{"compound": "cubic aluminum nitride (AlN)", "space_group": "F-43m, no. 216", "system": "(110)-oriented surface, t_film = 18.6 Å", "method": "PBEsol", "VBM depth below vacuum [eV]": 5.72, "measured": "AlN (P63mc): ionisation energy 9.5 eV (air-exposed epitaxial film, unchanged after sputter and anneal, synchrotron ARUPS)"}
{"compound": "CoPt", "space_group": "P2/m", "system": "(001) surface, 19.4 Å film", "method": "PBEsol", "density of states within about 0.2 eV of the Fermi energy [states/eV per atom]": 1.135, "DOS spin polarization near EF [%]": -58.46, "largest local magnetic moment (spin contribution) [μ_B]": 1.925}
{"compound": "trigonal InGa3Al2As6", "space_group": "P3m1, no. 156", "system": "neutral arsenic monovacancy (site 4 of 6), 36-atom supercell, elemental reference states", "method": "SevenNet-l3i5 (machine-learned potential)", "defect formation enthalpy ΔHf [eV]": 2.67}
{"compound": "hexagonal HfZrVRe3", "space_group": "P63mc, no. 186", "method": "TPSS", "density of states within about 0.4 eV of the Fermi energy [states/eV per atom]": 0.775}
{"compound": "tetragonal CsK3Li2La2Cl12", "space_group": "P-4m2, no. 115", "method": "HSE06@PBE", "remark": "doubtful: the result may have an error that comes from the set-up or the analysis", "calculated energy gap [eV]": 8.18}
{"compound": "ReRu3", "space_group": "P63/mmc", "system": "(0001) surface, 6.5 Å film", "method": "RPBE", "calculated energy gap [eV]": 0.00}
{"compound": "tetragonal NbMoCr2N2", "space_group": "P4mm, no. 99", "method": "PBE", "atomic volume [Å^3/atom]": 11.0}
{"compound": "orthorhombic TiW", "space_group": "Cmmm, no. 65", "system": "(100)-oriented surface, t_film = 9.4 Å", "method": "r²SCAN", "average nearest-neighbor distance ⟨dNN⟩ [Å]": 2.668, "film thickness t from the outermost nuclear positions [Å]": 7.818, "min. internuclear distance [Å]": 2.599}
{"compound": "In4Se3", "space_group": "Pnnm", "system": "(110) surface, 9.3 Å film", "method": "TPSS", "VBM depth below vacuum [eV]": 4.55}
{"compound": "6H-cadmium iodide", "space_group": "P-3m1, no. 164", "system": "freestanding sheet, layer count 4", "method": "HSE06+D3(BJ)", "calculated energy gap [eV]": 3.16, "measured": "bulk CdI2 (phase not stated): band gap 3.48 eV"}
{"compound": "trigonal Al6N5P", "space_group": "P3m1, no. 156", "method": "PBEsol", "density of states within about 0.4 eV of the Fermi energy [states/eV per atom]": 0.079}
{"compound": "monoclinic Pd3PtGe4", "space_group": "Pm, no. 6", "method": "PBE", "atomic volume [Å^3/atom]": 16.7}
{"compound": "hexagonal Au2AgPd", "space_group": "P-6m2, no. 187", "system": "(11-20)-oriented surface, t_film = 5.8 Å", "method": "PBE", "average nearest-neighbor distance ⟨dNN⟩ [Å]": 2.752, "film thickness t from the outermost nuclear positions [Å]": 4.247, "min. internuclear distance [Å]": 2.731}
{"compound": "monoclinic WMoS2Se2", "space_group": "Pm, no. 6", "system": "freestanding sheet, layer count 3", "method": "HSE06@PBE", "calculated minimum vertical band gap [eV]": 1.839, "measured": "WMoS2Se2 (alloy, P63/mmc): optical gap 1.74 eV (nanostructure, UV-Vis absorbance)"}
{"compound": "thortveitite-type indium disilicate", "system": "(110)-oriented surface, t_film = 5.2 Å", "method": "PET-MAD-S 1.6 (machine-learned potential)", "γ_surf [J/m^2]": 1.09}
{"compound": "AgTaS3", "space_group": "Cmcm", "system": "neutral Cu interstitial, 30-atom cell, from the pure elements", "method": "PET-OMat-S (machine-learned potential)", "defect formation enthalpy ΔHf [eV]": 0.60}
{"compound": "tetragonal Hf2ZrTiO8", "space_group": "I-42m, no. 121", "method": "mBJ", "calculated energy gap [eV]": 4.27}
{"compound": "orthorhombic Ni5AgIn6", "space_group": "Pmmm, no. 47", "system": "cadmium at the indium position (next to 2 Ag and 4 Ni), 8.33% Cd substitution", "method": "PBE", "density of states within about 0.4 eV of the Fermi energy [states/eV per atom]": 0.546}
{"compound": "rhombohedral Hf2NO", "space_group": "R-3m, no. 166", "method": "AM05", "calculated energy gap [eV]": 0.00}
{"compound": "orthorhombic antimony telluride (Sb2Te3)", "space_group": "Pnma, no. 62", "system": "freestanding sheet, layer count 2", "method": "MS2", "calculated minimum vertical band gap [eV]": 0.657}
{"compound": "orthorhombic Ru2Cl3Br3", "space_group": "Amm2, no. 38", "system": "neutral bromine monovacancy (site 2 of 2), 32 atoms per supercell", "method": "r²SCAN", "remark": "doubtful", "density of states within about 0.4 eV of the Fermi energy [states/eV per atom]": 0.542}
{"compound": "rock-salt PbTe", "space_group": "Fm-3m", "system": "(001) surface, 19.7 Å film", "method": "PBE+SOC", "electron affinity (EA) [eV]": 4.18, "measured": "PbTe (Fm-3m): electron affinity 4.7 eV"}
{"compound": "VPtNi", "space_group": "Imm2", "system": "(010) surface, 7.3 Å film", "method": "PBE", "γ_surf [J/m^2]": 2.69}
{"compound": "rhombohedral Al7P2As5", "space_group": "R3m, no. 160", "system": "germanium at the arsenic position (site 4 of 5), site fraction 1/15", "method": "PBE+D3(BJ)", "remark": "doubtful: it includes the strain energy of another functional's geometry", "substitution energy [eV]": 1.88}
{"compound": "rhombohedral AlIn3O6", "space_group": "R3, no. 146", "method": "LDA", "remark": "doubtful: it includes the strain energy of another functional's geometry", "energy relative to the composition-weighted average of In2O3 and Al2O3 in their R-3c forms [meV/atom]": 39.04}
{"compound": "TaNbSi4", "space_group": "P2", "method": "MS2", "density of states within about 0.4 eV of the Fermi energy [states/eV per atom]": 0.292}
{"compound": "monoclinic InGaScAl3N6", "space_group": "Cm, no. 8", "method": "PBEsol", "ΔEf [eV/atom]": -1.11}
{"compound": "trigonal zinc silicon nitride (ZnSiN2)", "space_group": "P3m1, no. 156", "system": "(11-20)-oriented surface, t_film = 7.7 Å", "method": "PBEsol", "calculated energy gap [eV]": 1.12}
{"compound": "RuNiSi2", "space_group": "P21", "method": "PBEsol", "incompressibility [GPa]": 234}
{"compound": "In2GaP3", "space_group": "Imm2", "system": "neutral Ga-on-P antisite (next to 2 Ga and 2 In), 30-atom cell, from the pure elements", "method": "r²SCAN", "defect formation enthalpy ΔHf [eV]": 2.50}
{"compound": "RbYS2", "space_group": "R-3m", "method": "HSE06@PBE", "calculated energy gap [eV]": 3.38, "measured": "RbYS2 (R-3m): band gap 4.04 eV (doped, band edge in photoluminescence excitation)"}
{"compound": "AgSe", "space_group": "F-43m", "system": "(110) surface, 8.4 Å film", "method": "PBE", "work function φ [eV]": 5.68}